Computed values

At the r2SCAN level, ordered In1.5Al0.5O3 (R3) (+1.5% biaxial (11-20) strain at constant perpendicular cell length) (remark: doubtful) shows a hole effective mass (harmonic mean over directions) of 2.550 m₀.
At the PBEsol level, AlCu (P-6m2) (-1% uniaxial strain along [1-100]) shows a lowest zone-center optical phonon frequency (negative if imaginary) of 180.7 cm⁻¹.
According to PBEsol, In5Cl9 (R-3c) (-2.4% biaxial strain in the (0001) plane) has an a-axis length of 11.94 Å, a c-axis length of 17.69 Å, a crystal density of 4.072 g/cc, a nearest-neighbor distance averaged over all atoms of 2.657 Å, a d_min(Cl–first shell) of 2.418 Å and a d_max from Cl to its first coordination shell of 2.629 Å. In experiments on unstrained In5Cl9 (R-3c), a = 12.343, c = 17.831 Å (diffraction).
At the MACE-MPA-0+D3(BJ) (machine-learned potential) level, NaNbO3 (sodium metaniobate) (R3m) (ε_[0001] = +1.6%, uniaxial) shows a volume per atom of 12.9 Å3/atom. Experiment gives unstrained NaNbO3 (Pbcm) a volume of 11.88 Å³/atom (diffraction).